Calculated properties

Crystal & Space group & Case & experiment & Theory & Remark & Result \\
\hline
AlCoLa & P2$_{1}$/c & - & - & DFT (PBEsol) & - & average DOS within approximately ±0.4 eV of the Fermi level 0.691 states/eV per atom \\
BiIn$_{3}$Se$_{6}$ & P2$_{1}$/m & (010) slab, 8.3-Å-thick slab & - & HSE12 & - & calculated band gap E$_{g}$ 2.72 eV \\
BaMg$_{2}$O$_{3}$ & Immm & (100) slab, 7.1-Å-thick slab & - & DFT (PBEsol) & - & EA 1.88 eV \\
Ge$_{6}$SiSn & Cm & neutral missing germanium atom (VGe) (site 1 of 12), 32-atom supercell, referenced to the pure elements & - & optB88-vdW & doubtful: it includes the strain energy of another functional's geometry & energy of formation 1.27 eV \\
Ag2O3 & Fdd2 & - & - & GW (G0W0@r2SCAN) & - & calculated largest energy gap near the Fermi level 1.283 eV; calculated highest occupied to lowest unoccupied eigenvalue gap 1.283 eV \\
A15 SiW$_{3}$ & Pm$\bar{3}$n & - & - & DFT-LDA & - & average DOS within approximately ±0.4 eV of the Fermi level 0.442 states/eV per atom \\
Ba$_{2}$EuO$_{6}$Re & Fm$\bar{3}$m & (110) slab, 11.9-Å-thick slab & - & DFT (PBEsol) & not the ground state & calculated band gap E$_{g}$ 0.00 eV \\
211 MAX phase AlCV$_{2}$ & - & chlorine dopant on a carbon site (Cl$_{\mathrm{C}}$), on 1 of 8 sublattice sites & - & HSE06 hybrid DFT & - & average DOS within approximately ±0.4 eV of the Fermi level 0.394 states/eV per atom \\
MgS$_{2}$Zn & Pnma & - & - & r2SCAN+D3(BJ) & - & calculated smallest valence-to-conduction band gap at the same k-point 3.345 eV \\
Mg$_{14}$NiSn & P$\bar{6}$m2 & neutral boron interstitial defect (B$_{\mathrm{i}}$), 32-atom supercell & - & HISS & - & average DOS within approximately ±0.4 eV of the Fermi level 0.306 states/eV per atom \\
AuH$_{2}$Li & R$\bar{3}$m & (11$\bar{2}$0) slab, 4.7-Å-thick slab & - & r2SCAN+D3(BJ)-ATM & - & VBM depth below vacuum 5.15 eV \\
S$_{15}$SbTa$_{8}$ & P3m1 & - & - & HSE03+SOC & - & average DOS within approximately ±0.4 eV of the Fermi level 0.490 states/eV per atom \\
GaLa$_{4}$Zn$_{3}$ & R$\bar{3}$m & - & - & r2SCAN meta-GGA & - & lattice parameter a 5.311 angstrom; c 26.07 angstrom \\
GeSbTe$_{3}$ & - & nanosheet & - & DFT (PBEsol) & - & E$_{vac}$ − E$_{F}$ 4.81 eV \\
KAg3ZrSeS3 & R3m & - & - & r2SCAN meta-GGA & - & formation energy from the elements -0.92 eV atom⁻¹ \\
Hg$_{2}$MgS$_{5}$Zn$_{2}$ & R3m & neutral missing sulfur atom (VS) (site 1 of 5), 30-atom supercell & - & HSE06 hybrid DFT & - & mean radial displacement of the defect's first coordination shell (positive outward) 0.008 angstrom; largest atomic shift in the host crystal 1.316 angstrom \\
D019 Ir$_{3}$W & - & (10$\bar{1}$0) slab, 19.0-Å-thick slab & - & DFT (PBEsol) & - & E$_{vac}$ − E$_{F}$ 5.13 eV \\
MnRhP & Pnma & (001) surface, 3.5 Å film & - & DFT (PBEsol) & - & E$_{vac}$ − E$_{F}$ 4.24 eV \\
In$_{3}$La$_{4}$ & R$\bar{3}$ & (11$\bar{2}$0) slab, 14.6-Å-thick slab & - & HSE06 hybrid DFT & - & E$_{vac}$ − E$_{F}$ 2.68 eV \\
Ni$_{2}$Sn$_{3}$ & P6$_{3}$/mmc & (0001) slab, 12.4-Å-thick slab & - & r2SCAN meta-GGA & - & E$_{vac}$ − E$_{F}$ 4.02 eV \\
Hf$_{2}$RhRu & P4/mmm & - & - & vdW-DF3-opt2 & - & cell volume per atom 16.8 Å³/atom \\
Pt$_{2}$Ru$_{3}$ & I4/mmm & neutral missing platinum atom (VPt), 25-site supercell, μ_Pt at the Pt-rich limit & - & r2SCAN meta-GGA & - & energy of formation 2.23 eV \\
AuGa$_{2}$Zr & P4/mmm & neutral missing gold atom (VAu), 32-atom supercell & - & HSE06 hybrid DFT & - & average DOS within approximately ±0.4 eV of the Fermi level 0.336 states/eV per atom \\
AuSbSr$_{2}$ & Fm$\bar{3}$m & (110) slab, 13.7-Å-thick slab & - & HSE06 hybrid DFT & - & VBM depth below vacuum 3.31 eV \\
F$_{3}$OV & Cmc2$_{1}$ & - & F3OV (P21/c): volume 13.02 Å³/atom (183 K, diffraction) & r2SCAN+D3(BJ) & - & cell volume per atom 12.4 Å³/atom \\
Al$_{3}$Ca$_{3}$Ge$_{2}$Zn & P$\bar{6}$2m & neutral missing calcium atom (VCa), 27-atom supercell & - & DFT (PBEsol) & - & average DOS within approximately ±0.4 eV of the Fermi level 0.283 states/eV per atom \\
MoNi$_{2}$Pt & I4/mmm & (100) slab, 3.7-Å-thick slab & - & HSE06 hybrid DFT & - & E$_{vac}$ − E$_{F}$ 5.00 eV \\
Hf$_{2}$SSe$_{3}$ & P2/m & bromine dopant on a sulfur site (BrS), on 1 of 4 sublattice sites & - & HSE06+D3(BJ) & - & energy of substitution 0.56 eV \\
BaCa$_{4}$Sr$_{8}$ & - & (100)-oriented film, film thickness ~7 Å, plane indexed on the ordered lattice & - & EV93 & - & E$_{vac}$ − E$_{F}$ 2.38 eV \\
HfSe$_{3}$ & P2$_{1}$/m & niobium dopant on a hafnium site (NbHf), on 1 of 8 sublattice sites & - & vdW-DF-cx & - & average DOS within approximately ±0.4 eV of the Fermi level 0.183 states/eV per atom \\
Co$_{2}$IrPt & R$\bar{3}$m & (11$\bar{2}$0) slab, 6.6-Å-thick slab & - & HSE06 hybrid DFT & - & calculated band gap E$_{g}$ 0.00 eV \\
Ni$_{2}$RuW & I4/mmm & (100) slab, 5.4-Å-thick slab & - & optPBE-vdW & doubtful: it includes the strain energy of another functional's geometry & surface formation energy 2.93 J m⁻² \\